KNaSiAs2 in C2 by HSE06@PBE => calculated band gap Eg 1.56 eV
Sn9Si in Cm, neutral Sn vacancy (site 5 of 9), 30-atom cell, Sn-rich by r²SCAN (remark: doubtful: it includes the strain energy of another functional's geometry) => energy of formation 1.95 eV
Cd(001) in I4/mmm, no. 139, film thickness 4.3 Å by r²SCAN => work function 3.84 eV [observed: Cd (hexagonal close packed, P63/mmc): work function 4.22 eV]
ordered Na0.5Li0.5Ti2O4 in F-43m, no. 216 by GFN1-xTB (tight binding) => bulk modulus K 134 GPa
VTiGe2Si2 in C2, no. 5 by r²SCAN => density of states within about 0.2 eV of the Fermi energy 0.336 states/eV per atom
TaSe2 in P6_3/mmc, no. 194, two-dimensional crystal, 3-layer-thick film by LDA => work function 5.51 eV [observed: TaSe2 (P63/mmc): work function 5.5 eV (film, 4 layers, in-situ ultraviolet photoemission)]
L12 AuPd3 by PBE (remark: doubtful) => density of states within about 0.4 eV of the Fermi energy 1.200 states/eV per atom
Co5Fe in P-6m2, no. 187 by WC => density of states within about 0.4 eV of the Fermi energy 1.150 states/eV per atom, spin polarization P close to the Fermi level -32.51 %, largest local magnetic moment (spin contribution) 2.149 Bohr magnetons
AlGa2N3 in P3m1, no. 156, C(N) center (next to 3 Al and 1 Ga), substitution level 1/12 by HSE06 => calculated largest Eg near the Fermi energy 2.417 eV, calculated HOMO-LUMO energy gap ΔEHL 0.000 eV, total spin magnetic moment of the cell 1 Bohr magnetons, largest local magnetic moment (spin contribution) 0.326 Bohr magnetons [observed: AlGa2N3 (alloy, P63mc): band gap 4.09 eV (film, photoluminescence peak)]
trigonal NbLiO3(11-20), film thickness 5.1 Å by vdW-DF-cx => calculated lowest direct band-gap energy E_dir 3.495 eV [observed: bulk NbLiO3 (R3c): smallest direct gap 3.8 eV (single crystal, optical absorption)]
TiS3 in P2_1/m, no. 11, two-dimensional crystal, 2-layer-thick film by MACE-MPA-0+D3(BJ) (machine-learned potential) (remark: doubtful) => cleavage energy 0.60 J/m2
MgZnO2 in R-3m, (10-10) surface, 4.3 Å film by PBE0@PBE => calculated band gap Eg 3.29 eV [observed: Mg0.5Zn0.5O (alloy): band gap 4.5 eV (film)]